First-principles data

formula & system & measured & functional & result \\
\hline
karrooite (MgTi₂O₅) & - & bulk modulus = 158 GPa (karrooite, pseudobrookite type, disordered cations, isothermal, K' fixed at 4, high-pressure X-ray diffraction) & vdW-DF2 & bulk modulus 152 GPa \\
β-LiGaO₂ & on the r2SCAN structure & band gap = 5.6 eV (powder, optical band gap) & PBE0 & computed least direct gap 5.81 eV \\